PBEsol predicts that orthorhombic Sn2Si2CGe3 (Amm2) has a theoretical band gap of 0.00 eV. r²SCAN predicts that monoclinic Na2AcYTe2S2 (P2/m) has a ρ of 4.609 g cm⁻³, a mean nearest-neighbour distance of 2.956 Å, a unit-cell edge length a of 7.613 Å, a b lattice parameter of 4.363 Å, a c of 7.692 Å and an angle β between the conventional lattice vectors a and c of 106.1 deg. PET-OMAD-S (machine-learned potential) gives trigonal Sr2CaSe3 (P-3m1) (remark: without LO-TO splitting) a highest phonon wavenumber at q = 0 (without LO–TO splitting) of 227 cm⁻¹. OFR2 predicts that orthorhombic Cd2HgZnS4 (Pmm2) has a theoretical band gap of 0.81 eV. r²SCAN predicts that fcc Cu (+3.6% shear deformation between [001] and [110]) has a λ of 0.127 and an average distance an electron travels between collisions at 300 K of 40.25 nm. In experiments on unstrained Cu (Fm-3m), the electron–phonon coupling constant is 0.08 (femtosecond pump-probe reflectivity). LDA gives orthorhombic RhPt5 (Cmmm) (+3% biaxial (010) strain at constant perpendicular cell length) a N(E) within ~0.2 eV of EF of 2.049 states/eV per atom. r²SCAN predicts that MgHg2S3 (Immm) (on the lattice of MgCd2S3) has a lowest zone-centre optic mode frequency (negative when imaginary) of 34.08 cm⁻¹. OFR2 gives Cs5AuO2Te (P4/mmm) a V/N of 37.6 Å^3/atom. r²SCAN predicts that tetragonal CaZn4Te5 (I-4m2) has an electron band mass of 0.14 m_0. WC predicts that cubic PdIn (Pm-3m) (+1.6% axial strain along [110] at fixed cross-section) has a N(E) within ~0.2 eV of EF of 0.377 states/eV per atom and an average electron speed at the Fermi level of 9.382 10⁵ m/s. rMS-RPBEl predicts that tetragonal Pt5GaP (P4/mmm) (uniaxial strain ε = -3% along [110]) has a theoretical band gap of 0.00 eV. HSE06 gives Li2InGaO4 (I-4) a theoretical direct band gap of 3.939 eV. SCAN+rVV10 predicts that trigonal NiCuSb2 (P-3m1) has a N(E) within ~0.2 eV of EF of 0.356 states/eV per atom and an average electron speed at the Fermi level of 7.800 10⁵ m/s. r²SCAN predicts that Ni2InSn (P4/mmm) has an E_f of -0.03 eV atom⁻¹. r²SCAN gives LiAg2Al3Te6 (P31m) a hole conductivity effective mass (directional harmonic mean) of 0.380 m_0, a largest normal-mode wavenumber at the simulation cell's Brillouin-zone center of 328.4 cm⁻¹ and an energy relative to the composition-weighted average of AgAlTe2 and LiAlTe2 in their P3m1 forms of -0.974 meV atom⁻¹. PET-OMAD-S (machine-learned potential) predicts that orthorhombic AgRhPbS4 (Imma) has a lowest zone-centre optic mode frequency (negative when imaginary) of 41.55 cm⁻¹, an average lattice thermal conductivity at 300 K of 2.601 W m-1 K-1 and an average lattice thermal conductivity of the isotopically pure crystal at 300 K of 2.609 W m-1 K-1. PET-MAD-S 1.6 (machine-learned potential) predicts that trigonal Hf3Si5C8 (P3m1) has a Voigt–Reuss–Hill shear modulus of 72.64 GPa, a VRH-averaged elastic modulus E of 191.7 GPa, an elastic constant C11 of 332.2 GPa, an elastic constant C12 of 90.54 GPa, an elastic constant C13 of 94.63 GPa and an elastic constant C33 of 367.3 GPa. PET-MAD-S 1.6 (machine-learned potential) gives orthorhombic Sn2SSe (Pmn21) (remark: doubtful: it includes the strain energy of another functional's geometry) an E_f of -0.47 eV atom⁻¹. HSE06 predicts that MnIr3 (P2/m) has a V/N of 14.1 Å^3/atom. PBEsol gives orthorhombic Ag4Cu (Fmmm) a V/N of 15.6 Å^3/atom. AM05 gives trigonal Lu2O2Se (P-3m1) a V/N of 16.0 Å^3/atom. M06-2X gives rhombohedral GaAl6Sb7 (R3m) a theoretical band gap of 3.44 eV. HSE06 gives rhombohedral AgCuF6 (R-3) ((11-20) in-plane biaxial strain of -1.2%) a V/N of 12.6 Å^3/atom. MACE-MPA-0 (machine-learned potential) predicts that rhombohedral BaSnO3 (R-3c) has a V/N of 14.6 Å^3/atom. In experiments on BaSnO3 (Pm-3m), the volume is 13.87 Å³/atom (diffraction).